compound & symmetry & case & measured & theory & computed E_gap [eV] \\
\hline
LuTaSe4 & P2/c & -2% uniaxial strain along [010] & - & r2SCAN & 0.78 \\
Mg₂Cd₂HgTe₅ & #160 & -3.6% biaxial strain in the (0001) plane, other dimensions held & - & GW (G0W0@r2SCAN) & 1.65 \\
TiGaB & P-6m2 & - & - & HSE06 & 0.00 \\
In₅GaAsPSb₄ & #8 & +1% uniaxial strain along [100] & - & r2SCAN & 0.00 \\
GaAlAsSb & #25 & - & - & HSE06 & 0.83 \\
rutile SnO₂ & #136 & - & band gap = 3.6 eV (300 K, optical) & HSE06 & 2.86 \\
AuCuAl₂O₄ & #187 & at 4 GPa & - & GLLB-SC & 1.91 \\
ZrRuIrSi₂ & #119 & on the lattice of ZrRuCoSi2 & - & HISS & 0.00 \\